GaBN2 (P3m1), (11-20) surface, 4.3 Å film | HSE06@PBE | calculated smallest valence-to-conduction band gap at the same k-point 2.768 eV
Pb4SnS2Se3 (R-3m), (11-20) surface, 4.3 Å film | PBE | calculated smallest valence-to-conduction band gap at the same k-point 1.438 eV
(11-20) GaAlN2 surface (P3m1, trigonal), 6.3 Å film | HSE06@PBE | calculated smallest valence-to-conduction band gap at the same k-point 3.405 eV
(001) orthorhombic Bi2Se3 surface (Pnma, orthorhombic), 22.9 Å film | LAK | calculated smallest valence-to-conduction band gap at the same k-point 1.436 eV; vs observed: bulk Bi2Se3 (tetradymite, R-3m): band gap 0.27 eV (298 K)
ZnCdSe2 (R3m), (11-20) surface, 6.2 Å film | HSE06@PBE | calculated smallest valence-to-conduction band gap at the same k-point 2.544 eV; vs observed: bulk ZnCdSe2 (alloy, F-43m): band gap 2.1 eV (experimental value quoted from Adachi's 2009 compilation)
HgCd2SeTe2 (I-4m2, tetragonal) | revPBE+D3 (remark: doubtful: the gap is so narrow that the bands may be crossed or inverted) | calculated smallest valence-to-conduction band gap at the same k-point 0.038 eV
lime (CaO), (110)-oriented surface, 10.2 Å film | PBE0@PBE | calculated smallest valence-to-conduction band gap at the same k-point 4.343 eV; vs observed: bulk CaO (NaCl structure, Fm-3m): smallest direct gap 6.88 eV (2 K, at X)
GeBiSbSe4 (R3m, rhombohedral), two-dimensional (2D) nanosheet, 1 layer | HSE06 | calculated smallest valence-to-conduction band gap at the same k-point 0.688 eV